Calculated properties

## La2S2Se (P-3m1)
PBE+SOC results
m<sub>h</sub>* (harmonic average over directions): 1.734 m_0

## SnSi5C6 (P3m1), +0.75% biaxial strain in the (0001) plane
PBE results
relative change in the (0001) interplanar spacing: -0.164 %

## Cs<sub>2</sub>LiInCl<sub>6</sub> (Fm-3m, #225)
PBE results
average volume per atom: 29 Å³ per atom
expt.: Cs2LiInCl6 (R-3m): volume = 28.02 Å³/atom (diffraction)

## hcp Ge (P6<sub>3</sub>/mmc, #194)
MACE-MPA-0 (machine-learned potential) results
average volume per atom: 20 Å³ per atom
expt.: Ge (Fd-3m): volume = 22.64 Å³/atom (298 K, diffraction)

## zinc blende SiGe, (001)-plane biaxial strain: -1.5%
Tersoff (force field) results
average volume per atom: 21 Å³ per atom

## HfZrO<sub>4</sub> (P-4m2, #115), (001)-plane biaxial strain: +1%
PBE results
remark: without LO-TO splitting
highest Γ-point phonon frequency: 620 1/cm

## Mg<sub>4</sub>NAsCl<sub>2</sub> (I-4m2, #119)
HSE06@PBE results
theoretical band gap: 2.2 eV

## In<sub>4</sub>AlAs<sub>5</sub> (I-4m2, #119)
r2SCAN results
average volume per atom: 27 Å³ per atom

## AgTlTe (Pnma, #62)
r2SCAN results
m<sub>e</sub>*: 0.21 m_0

## TaCrP8 (C2)
PBEsol results
distance from phosphorus to the closest atom in its first coordination shell: 2.181 Å
longest center-to-vertex distance in the P coordination polyhedron: 2.472 Å

## LaCrTeO6 (P-31m)
SCAN results
remark: doubtful: it includes the strain energy of another functional's geometry
ΔH<sub>f</sub>: -2.2 eV atom⁻¹

## In<sub>2</sub>GaAsSb<sub>2</sub> (Imm2, #44)
PET-OMat-S (machine-learned potential) results
ΔH<sub>f</sub>: -0.1 eV atom⁻¹

## BAl<sub>2</sub>Sb<sub>2</sub>As (P3m1, #156)
PBEsol results
elastic constant C<sub>33</sub>: 152.2 GPa
elastic constant C<sub>44</sub>: 28.61 GPa

## CuPt-ordered GaAlAs<sub>2</sub> (R3m, #160), uniaxial strain ∥ [0001]: -1.5%
HSE03 results
theoretical band gap: 1.6 eV

## Pb<sub>3</sub>Cd<sub>2</sub>S<sub>4</sub>Se (R3m, #160)
PBEsol results
average volume per atom: 25 Å³ per atom

## Sn3Bi2 (Pn-3m), +4.5% uniaxial strain along [111], other dimensions held
PBE results
remark: doubtful: the k-mesh, or the interpolation on it, may be too coarse
near-Fermi-level density of states (DOS, window half-width ≈ 0.2 eV): 0.391 states/eV per atom

## LaTiO<sub>2</sub>Se (P4/mmm, #123)
MACE-MPA-0 (machine-learned potential) results
lowest zone-center optical phonon frequency (negative if imaginary): -163.4 1/cm

## Cu2NiSe3 (P-6m2), at 4.5 GPa
PBEsol results
remark: doubtful: the smearing may have much effect on the result
largest local magnetic moment (spin contribution): 0.001 Bohr magnetons

## wurtzite AlN, at 6 gigapascals
CHGNet 0.3.0 (machine-learned potential) results
average volume per atom: 10 Å³ per atom
expt.: AlN (P63mc) at ambient pressure: volume = 10.43 Å³/atom (diffraction)

## Na2NdMnP2 (C2/c)
PBE results
lattice parameter a: 14.98 Å
length of lattice vector b: 6.186 Å
cell parameter along the c axis: 13.76 Å
conventional unit cell angle β: 117.3 deg

## Ru (Im-3m, #229)
PBE results
near-Fermi-level density of states (DOS, window half-width ≈ 0.2 eV): 1.881 states/eV per atom
average electron speed at the Fermi level: 3.802 10⁵ m/s

## CSi<sub>2</sub>N<sub>4</sub> (P2<sub>1</sub>/m, #11), uniaxial strain ∥ [010]: -1%
GFN1-xTB (tight binding) results
remark: without LO-TO splitting
highest Γ-point phonon frequency: 1101 1/cm

## Pd<sub>8</sub>PI (P-4, #81)
r2SCAN results
remark: doubtful: it includes the strain energy of another functional's geometry
ΔH<sub>f</sub>: -0.2 eV atom⁻¹

## Hf2Nb2CN3 (I4/mmm), at 10 GPa
r2SCAN results
average volume per atom: 11 Å³ per atom